First-principles data

With DFT (PBEsol), we obtain for AlAgCoTi (space group P4mm, #99) (biaxially strained by -2.4% in the (001) plane) a lattice constant a of 2.772 Å, a lattice constant c of 7.206 Å, a density of 7.248 g/cm³, a mean distance to the nearest neighbour of 2.542 Å, a shortest distance from Al to its first shell of neighbours of 2.443 Å and a longest distance from Al to its first shell of neighbours of 3.026 Å.
Calculations on InAlO3 (space group R3c, #161) (biaxially strained by -1.6% in the (0001) plane) with AM05 yield an electron effective mass of 0.30 m_e.
Calculations on CuLi2I3 (space group P-3m1, #164) with DFT (PBEsol) yield a lowest optical phonon at the zone centre (negative if imaginary) of 27.46 cm⁻¹ and a mean electronic relative permittivity of 5.712.
Calculations on cubic BAs (space group F-43m) (at 3 GPa) with DFT (PBEsol) yield a volume of 13.3 Å³/atom. When BAs (F-43m) at ambient pressure is measured, the volume is 13.63 Å³/atom (diffraction).
With DFT-LDA, we obtain for Hg5S4Se (space group Immm) a computed band gap of 0.00 eV.
Calculations on Lu (space group P63/mmc) with DFT (PBEsol) yield a density of states within about 0.2 eV of the Fermi level of 1.638 states/eV per atom, a mean Fermi velocity of 3.048 10⁵ m/s, a Drude plasma energy (mean over directions) of 4.392 eV, a Drude plasma energy (in the basal plane) of 3.716 eV, a Drude plasma energy (along c) of 5.500 eV and a resistivity times mean free path, ρλ (mean over directions) of 9.368 10⁻¹⁶ Ω m².
With WC, we obtain for In3SbP2 (space group I-4m2, #119) (biaxially strained by -1.5% in the (110) plane) a lowest optical phonon at the zone centre (negative if imaginary) of 34.49 cm⁻¹.
Calculations on FePd (space group Pm-3m, #221) with DFT (PBEsol) (remark: not the ground state) yield a magnetic moment of 1.71 μB/atom. Experimentally, FePd (disordered fcc, Fm-3m) has a saturation moment per atom of 1.5 μB (298 K, atomically disordered).
Calculations on InNO3 (space group R3m) with DFT (PBEsol) yield a density of 3.634 g/cm³, a mean distance to the nearest neighbour of 1.581 Å, a lattice constant a of 5.460 Å, a lattice constant c of 9.387 Å and a mean distance from the In site to its 6 nearest neighbours of 2.882 Å.
With DFT (PBE), we obtain for PbZn5 (space group R32, #155) a volume of 19.7 Å³/atom.
Calculations on ZrBaO2I2 (space group P4mm, #99) with HSE06@PBE yield a computed band gap of 2.12 eV.
Calculations on wüstite (FeO) (biaxially strained by +1% in the (001) plane) with LAK yield a density of states within about 0.2 eV of the Fermi level of 0.582 states/eV per atom, a mean Fermi velocity of 3.395 10⁵ m/s, a spin polarisation near the Fermi level of -99.95 % and a largest spin moment on one atom of 3.697 μB. When FeO (Fm-3m) is measured, the ordered moment is 4.03 μB (for Fe, for the composition Fe₀.₉₉O, at 8 K, by neutron diffraction, on a powder).
With DFT (PBE), we obtain for Mn2NiSe4 (space group Fd-3m, #227) (remark: doubtful) a magnetic moment of 0.85 μB/atom.
Calculations on Cd4SeSTe2 (space group P2/m, #10) with DFT (PBEsol) yield a density of states at the Fermi level of 0.266 states/eV per atom, a shear modulus (Hill average) of 26.37 GPa, a Young's modulus (Hill average) of 69.67 GPa, a Poisson's ratio (Hill average) of 0.321, a longitudinal speed of sound in a polycrystal of 3.759 km/s and a transverse speed of sound in a polycrystal of 1.931 km/s.
With SCAN, we obtain for hcp Sc a density of states within about 0.2 eV of the Fermi level of 1.929 states/eV per atom and a mean Fermi velocity of 2.356 10⁵ m/s.
Calculations on ZrNbN2 (space group Amm2) with r2SCAN meta-GGA yield a volume of 11.3 Å³/atom.
With DFT (PBEsol), we obtain for ordered Cd0.375Zn0.625 (space group Pmm2, #25) a longest distance from Cd to its first shell of neighbours of 3.040 Å.
With DFT (PBEsol), we obtain for AlTlMg2Cl8 (space group Cmmm, #65) (pressure: 0.5 GPa) (remark: doubtful) a hole mass (harmonic mean over directions) of 0.604 m_e.
Calculations on Cd7Pt3 (space group Im-3m, #229) with r2SCAN meta-GGA yield a formation energy of -0.25 eV/atom.
With DFT (PBE), we obtain for ordered Hf0.25Zr0.75O2 (space group I-42m, #121) (ε_[001] = +1.5%, uniaxial) an energy relative to the unstrained cell of 1.666 meV/atom and a uniaxial stress, positive in tension of 3.412 GPa.
With SevenNet-0 (machine-learned potential), we obtain for CoYO3 (space group R3c, #161) a bulk modulus of 38 GPa.
Calculations on ZrS2 (space group P42/nmc) with DFT (PBEsol) yield a lowest optical phonon at the zone centre (negative if imaginary) of -47.77 cm⁻¹.
With DFT (PBE), we obtain for RuPtGeSi (space group P21, #4) a formation energy of -0.39 eV/atom.
Calculations on TaHfC2 (space group P4/mmm, #123) with DFT (PBEsol) yield a density of states within about 0.2 eV of the Fermi level of 0.274 states/eV per atom.
With r2SCAN meta-GGA, we obtain for In6Ag4Rb (space group P-6m2, #187) (pressure: 4 GPa) a change in volume of -6.422 %.
Calculations on MoSnSe4 (space group P21/m, #11) (+4.5% [010]/[100] shear strain) with DFT-LDA yield a density of states within about 0.4 eV of the Fermi level of 0.380 states/eV per atom, an energy relative to the unstrained cell of 6.078 meV/atom and a shear stress of 1.901 GPa.
With DFT (PBEsol), we obtain for HfWO4 (space group Pc) a formation energy of -2.65 eV/atom.
With SevenNet-0 (machine-learned potential), we obtain for scheelite-type TcAgO4 (space group I41/a, #88) a volume of 14.6 Å³/atom. Experimentally, it has a volume of 13.84 Å³/atom (100 K, diffraction).
With DFT (PBE), we obtain for GaAlN2 (space group R3m) a volume of 11.2 Å³/atom.
With r2SCAN meta-GGA, we obtain for rock-salt ScN (space group Fm-3m) a Poisson's ratio (Hill average) of 0.189, a longitudinal speed of sound in a polycrystal of 10.14 km/s, a transverse speed of sound in a polycrystal of 6.283 km/s and an elastic Debye temperature of 915.1 K. Experimentally, it has a Debye temperature of 721 K.
With DFT (PBE), we obtain for LuSc2LaO6 (space group R32, #155) a computed band gap of 3.77 eV.
With r2SCAN meta-GGA, we obtain for IrMoO5 (space group Amm2) (-0.8% biaxial strain in the (001) plane) a density of states within about 0.2 eV of the Fermi level of 0.236 states/eV per atom, an energy relative to the unstrained cell of 3.249 meV/atom and a mean in-plane stress, positive in tension of -4.750 GPa.